{"compound": "Ag2LiScCl6", "space_group": "Fm-3m", "system": "at 6 GPa", "method": "AM05", "mean electron effective mass [m_e]": 0.32}
{"compound": "BaBiNaO₆Sn", "space_group": "No. 216", "method": "SevenNet-0 (machine-learned potential)", "volume [Å³/atom]": 15}
{"compound": "ZnIn2Te4", "system": "sheet", "method": "DFT-PBE", "remark": "doubtful", "electron affinity [eV]": 5.7}
{"compound": "BiGe₂LiO₆", "space_group": "No. 123", "method": "SevenNet-0 (machine-learned potential)", "shear modulus (Hill average) [GPa]": 90.54, "Young's modulus (Hill average) [GPa]": 230.2, "elastic constant C11 [GPa]": 274.5, "elastic constant C12 [GPa]": 100.9, "elastic constant C13 [GPa]": 124.3, "elastic constant C33 [GPa]": 259.9}
{"compound": "β′-AgCd", "method": "r2SCAN+rVV10", "volume [Å³/atom]": 18, "experimental value": "volume 18.46 Å³/atom (diffraction)"}
{"compound": "BaVO3", "space_group": "Pm-3m", "method": "DFT (LDA)", "density of states within about 0.2 eV of the Fermi level [states/eV per atom]": 0.322, "spin polarisation near the Fermi level [%]": 9.38, "shear modulus (Hill average) [GPa]": 130.4, "Young's modulus (Hill average) [GPa]": 323.9, "elastic constant C11 [GPa]": 359.9, "elastic constant C12 [GPa]": 133.8}
{"compound": "CdS₂Zn", "space_group": "No. 46", "method": "DFT-PBE", "energy relative to the P-4m2 order [meV/atom]": 7.305}
{"compound": "C14 Mn₂Ti", "system": "+3% strain along the [11̄00] axis, no transverse cell relaxation", "method": "DFT-PBE", "density of states within about 0.4 eV of the Fermi level [states/eV per atom]": 1.308}
{"compound": "rhombohedral GeTe", "method": "MACE-MPA-0 (machine-learned potential)", "volume [Å³/atom]": 29, "experimental value": "GeTe (Fm-3m): volume 27.16 Å³/atom (diffraction)"}
{"compound": "Hf₃Mn", "space_group": "No. 123", "method": "PET-OMat-S (machine-learned potential)", "formation energy [eV/atom]": -0.1}
{"compound": "Cs₄Ge₃S₃", "space_group": "No. 42", "system": "lattice parameters set to Cs₄Si₃S₃ values", "method": "SCAN", "remark": "doubtful", "density of states within about 0.2 eV of the Fermi level [states/eV per atom]": 0.263}
{"compound": "O₈Si₃Sn", "space_group": "No. 5", "method": "DFT (LDA)", "shortest distance from Si to its first shell of neighbours [Å]": 1.612, "longest distance from Si to its first shell of neighbours [Å]": 1.630}